Calculated properties

Task: estimate the DFT (r2SCAN) result for In$_3$PAs$_2$ in C2 (C2 order with 50% unlike pairs).
Answer: lattice constant a 13.50 Å, lattice constant b 6.035 Å, lattice constant c 8.549 Å, density 5.278 g/cm³, mean distance to the nearest neighbour 2.595 Å and β of the conventional cell 108.4 °

Task: estimate the DFT-PBE result for W$_3$MoTe$_8$ in P$\bar{6}$m2 (+1.2% uniaxial strain along [11-20]) (remark: doubtful).
Answer: electron effective mass 0.80 m_e

Task: estimate the PET-OMat-S (machine-learned potential) result for CoPtSi$_2$Ge$_2$ in R$\bar{3}$m.
Answer: shear modulus (Hill average) 32.08 GPa, Young's modulus (Hill average) 88.80 GPa, elastic constant C11 168.1 GPa, elastic constant C12 100.2 GPa, elastic constant C13 111.0 GPa and elastic constant C33 169.1 GPa

Q: What does DFT-PBE give for RhCo$_3$ in Cmmm (+0.8% biaxial strain in the (010) plane)?
A: The lattice constant a is 5.181 Å, the lattice constant b is 7.098 Å, the lattice constant c is 2.606 Å, the density is 9.693 g/cm³, the mean distance to the nearest neighbour is 2.554 Å and the shortest distance from Co to its first shell of neighbours is 2.554 Å.

Task: estimate the DFT-PBEsol result for Th$_3$Pb$_2$ in P4/mbm.
Answer: volume 30 Å³/atom

Task: estimate the DFT-PBE result for PbAs$_2$S$_4$ in Pnma (at 6 GPa).
Answer: hole mass (harmonic mean over directions) 0.571 m_e

Q: What does hybrid DFT (HSE06) give for lutetium niobate in P$\bar{4}$m2?
A: The calculated smallest direct gap is 3.439 eV.

Task: estimate the DFT-PBEsol result for In$_2$GaAlS$_6$ in P$\bar{6}$m2.
Answer: electron effective mass 0.09 m_e

Task: estimate the PBE0 result for zinc blende SiSn.
Answer: calculated smallest direct gap 2.008 eV

Task: estimate the DFT-PBE result for bcc strontium.
Answer: volume 54 Å³/atom
Experiment gives Sr (Fm-3m) a volume of 56.32 Å³/atom (diffraction).

Q: What does rSCAN give for Fe2CoNi2 in I4mm?
A: The density of states within about 0.2 eV of the Fermi level is 0.695 states/eV per atom, the spin polarisation near the Fermi level is -63.84 % and the largest spin moment on one atom is 2.854 μB.

Q: What does DFT (r2SCAN) give for Hg$_3$Zn$_2$S$_3$Se$_2$ in Cm?
A: The density is 6.682 g/cm³, the mean distance to the nearest neighbour is 2.425 Å, the lattice constant a is 13.64 Å, the lattice constant b is 4.093 Å, the lattice constant c is 10.06 Å and the β of the conventional cell is 119.2 °.